First-principles data

| Formula | Symmetry | Case | Functional | Remark | Result | measured |
|---|---|---|---|---|---|---|
| In₃AlP₄ | P-43m | - | the study of doping limits (r2SCAN+rVV10, against HSE06's band edges) | - | E_CBM − E_pin for n-type doping -0.35 eV; p-type doping limit above the VBM -0.17 eV | - |
| Cd₂₄ZnBe₇O₃₂ | Cm | - | HSE06 | - | formation energy -1.4 eV per atom | - |
| Pr₂Sn₃Bi | Cmmm | - | r2SCAN | - | ρ_calc 7.84 g/cm^3; ΔE vs. competing phases 39 meV atom⁻¹; electronic density of states at the Fermi level N(EF) 0.34 per eV per atom | - |
| Nd₃GeTe₂(010) | Fddd | - | RPBE | - | RPBE adsorption energy of H 0.17 eV | - |
| orthorhombic perovskite barium uranate(IV) | - | - | r2SCAN | - | calculated smallest valence-to-conduction band separation at the same k-point 0.50 eV | - |
| AgMg₂GaSe₄ | Pmn2₁ | - | HSE06 | - | magnetic moment 0.0 μ_B/atom | - |
| NaLa₈Ag₇O₁₆(1-21) | P-1 | - | r2SCAN | - | surface energy per unit area 0.6 J m⁻² | - |
| WC-type niobium(III) nitride | - | - | r2SCAN | - | cell volume per atom 11 Å^3/atom | volume = 10.44 Å³/atom (diffraction) |
| TbIBr₂ | C2/m | - | r2SCAN | - | effective mass of electrons 0.87 m0 | - |
| Ba16Mn7SnI48 | P-1 | - | r2SCAN+U+rVV10 | the magnetic order is undecided | magnetic moment 0.1 μ_B/atom | - |
| AlGeTe | R-3m | neutral V_Te | r2SCAN | - | net magnetic moment of the vacancy supercell relative to the pristine supercell 0.00 μB | - |
| YAg₁₆Ga₈Al₇Te₃₂ | I-4 | - | HSEsol | - | cell volume per atom 30 Å^3/atom | - |
| Nb6NiRh | Pm-3 | - | r2SCAN | - | cell volume per atom 17 Å^3/atom | - |
| titanium(III) phosphide | F-43m | - | r2SCAN | - | formation energy -0.6 eV per atom | TiP (hexagonal, P63/mmc): formation enthalpy = -283 kJ/mol (298 K) |
| LaAg₂Bi₂ | Cmcm | - | r2SCAN | - | magnetic moment 0.0 μ_B/atom | - |
| Sr₂TaN₃ | C2/c | - | r2SCAN | - | elongation of the equilibrium crystal shape 1.21; Wulff shape flatness 1.24; area fraction of the dominant facet family in the Wulff shape 39 %; Wulff-averaged surface energy 0.985 J m⁻²; formation energy at a particle size of 5 nm -1.203 eV per atom; Wulff shape sphericity Ψ 0.85 | - |
| krautite MnHAsO₄·H₂O | - | - | r2SCAN+U+rVV10 | - | ρ_calc 3.36 g/cm^3; ΔE vs. competing phases 5 meV atom⁻¹ | MnAsO3(OH)(H2O) (krautite): density = 3.31 g/cm³ |
| hafnium(IV) telluride | P-3m1 | - | vdW-DF-cx | - | formation energy -0.8 eV per atom | - |
| Hf2TlC | P63/mmc | - | r2SCAN | - | ρ_calc 13.41 g/cm^3; ΔE vs. competing phases -41 meV atom⁻¹; cohesive energy of the solid 6.33 eV per atom; electronic density of states at the Fermi level N(EF) 0.23 per eV per atom | density = 13.65 g/cm³ (M2AX (211 MAX phase), theoretical density from lattice parameters) |
| In₃Te₂ | R-3m | Siᵢ | r2SCAN+rVV10 | - | E_bind (single Si interstitial) -1.67 eV; volume occupied by a single inserted Si atom 28.9 Å3; change in total magnetic moment of the cell on adding one Si atom 0.00 μB | - |
| V4GaAlN2 | P-6m2 | neutral Ga vacancy | r2SCAN | - | net magnetic moment of the vacancy supercell relative to the pristine supercell 0.08 μB | - |
| MnCo₅Ga₄ | P4/mmm | - | r2SCAN | - | degree of current spin polarization (negative when minority-spin dominated) 3 %; minimum plasma frequency over all directions 2.31 eV; largest principal plasma frequency 4.50 eV; resistivity scaling figure of merit ρ0 × λ 14.9 10⁻¹⁶ Ω m²; best-axis ρλ product 11.4 10⁻¹⁶ Ω m²; (ρλ)_max (worst axis) 40.1 10⁻¹⁶ Ω m² | - |
| KZnAs | P63/mmc | (11-24) surface | r2SCAN | - | surface energy per unit area 0.5 J m⁻² | - |
| CsDyO₂ | P6₃/mmc | - | r2SCAN | - | ρ_calc 7.38 g/cm^3; ΔE vs. competing phases -36 meV atom⁻¹ | - |